Computed values

When cubic SrVO3 [Pm-3m] is calculated with r2SCAN+U, the shear modulus μ is 103 GPa and the Young's modulus E is 263 GPa. In the lab, it shows a shear modulus of 90 GPa and a Young's modulus of 224 GPa.
When Ca3Re4Ge4 [I-43m] is calculated with PBEsol, the shear modulus μ is 46 GPa and the Young's modulus E is 121 GPa.
We ran r²SCAN on β-SnNa and found that its shear modulus μ is 12 GPa and its Young's modulus E is 30 GPa.
We ran PBEsol on La$_{4}$ON$_{2}$ [R-3m, no. 166] and found that its shear modulus μ is 22 GPa and its Young's modulus E is 58 GPa.